First-principles data

alpha-magnesium hydride, +1% uniaxial strain along [110], other dimensions held by GGA-PBEsol -> energy relative to the unstrained cell 0.269 meV/atom
hcp magnesium (P6₃/mmc, #194) by AM05 -> volume 23 Å³/atom; vs experiment: volume 23.79 Å³/atom (diffraction)
ScGa₂AlN₄ (P4̄m2, #115) by PET-OMat-S (machine-learned potential) -> bulk modulus 162 GPa
rhombohedral lithium niobate (R3c, #161), at 16 GPa by AM05 -> theoretical smallest direct gap 3.625 eV; vs experiment: LiNbO3 (R3c) at ambient pressure: smallest direct gap 3.8 eV (single crystal, optical absorption)
Au₅Ag (R32, #155) by r²SCAN -> resistivity times mean free path, ρλ (along c) 10.28 10⁻¹⁶ Ω m²
AlB2-type yttrium diboride (P6/mmm, #191), -1.5% biaxial strain in the (10-10) plane by r²SCAN -> volume 12 Å³/atom; vs experiment: unstrained YB2 (P6/mmm): volume 12.12 Å³/atom (diffraction)
Ca₂BeN₂ (I4/mmm, #139) by PBEsol on HSE06 bands+SOC -> electron mobility at 300 K (mean over directions) 176.9 cm²/(V s), electron mobility at 300 K (in the basal plane) 152.9 cm²/(V s), electron mobility at 300 K (along c) 224.9 cm²/(V s)
C (Fd-3m), +0.8% uniaxial strain along [001] by GGA-PBE -> volume 6 Å³/atom; vs experiment: unstrained C (Fd-3m): volume 5.67 Å³/atom (323 K, diffraction)
BaAlGe (P-6m2) by PET-OMAD-S (machine-learned potential) -> volume 28 Å³/atom
ordered Cs₀.₂₅Rb₀.₇₅F (Pm3̄m, #221) by GGA-PBEsol (remark: doubtful) -> hole mass (harmonic mean over directions) 1.558 m_e
cubic boron nitride, -2% biaxial strain in the (111) plane by GLLB-SC -> hole mass (harmonic mean over directions) 0.670 m_e
CdZn2Se3 (I-4m2) by GGA-PBEsol -> elastic constant C33 80.55 GPa, elastic constant C44 30.81 GPa, Poisson's ratio (Hill average) 0.332, longitudinal speed of sound in a polycrystal 4.061 km/s, transverse speed of sound in a polycrystal 2.038 km/s, elastic Debye temperature 235.1 K
Hg2SeTe (R3m) by GGA-PBE -> theoretical band gap 0.0 eV
HfMoTi2N4 (P4mm) by GGA-PBE -> density of states within about 0.2 eV of the Fermi level 0.500 states/eV per atom
6H-silicon carbide, started as P63mc (form 1) by GGA-PBEsol -> lowest optical phonon at the zone centre (negative if imaginary) 139.7 cm⁻¹, lattice thermal conductivity across the c axis at 300 K 411.6 W/(m K); vs experiment: thermal conductivity 4.9 W/(cm K) (6H, in the basal plane, 298 K)
D03 Cu₃Al, +0.8% biaxial strain in the (001) plane by LDA (VWN) -> density of states within about 0.2 eV of the Fermi level 0.263 states/eV per atom, mean Fermi velocity 11.93 10⁵ m/s
ordered In₀.₇₅Ga₀.₂₅As (P4̄m2, #115) by LDA -> volume 26 Å³/atom
SnGeSSe (R3m, #160) by RPBE -> energy of formation -0.3 eV/atom
NaSn (P4/mmm) by r²SCAN -> volume 25 Å³/atom; vs experiment: NaSn (I41/acd): volume 29.73 Å³/atom (diffraction)
CdSnS₂ (P4̄m2, #115), on the lattice of CdZnS2 by r²SCAN -> mean distance to the nearest neighbour 2.396 Å, mean distance from the Sn site to its 4 nearest neighbours 2.537 Å
Ga₂AlN₃ (I4̄m2, #119), on the lattice of In2AlN3 by optB86b-vdW -> hole mass (harmonic mean over directions) 0.262 m_e
CsCl-type SbIn (Pm3̄m, #221) by GGA-PBEsol -> density 7.580 g/cm³, mean distance to the nearest neighbour 3.229 Å, lattice constant a 3.728 Å, mean distance from the Sb site to its 8 nearest neighbours 3.229 Å; vs experiment: SbIn (cubic -43m, F-43m): density 5770 kg/m³, or 5.77 g/cm³
CdSnF6 (R-3) by GGA-PBEsol -> lattice constant a 5.371 Å, lattice constant c 14.75 Å, density 4.666 g/cm³, mean distance to the nearest neighbour 2.013 Å; vs experiment: a = 5.37, c = 14.47 Å (diffraction)
ZrVC2 (P4/mmm) by r²SCAN -> elastic constant C13 115.0 GPa, elastic constant C33 540.9 GPa, elastic constant C44 173.1 GPa, Drude plasma energy (mean over directions) 4.686 eV, Drude plasma energy (in the basal plane) 4.106 eV, Drude plasma energy (along c) 5.670 eV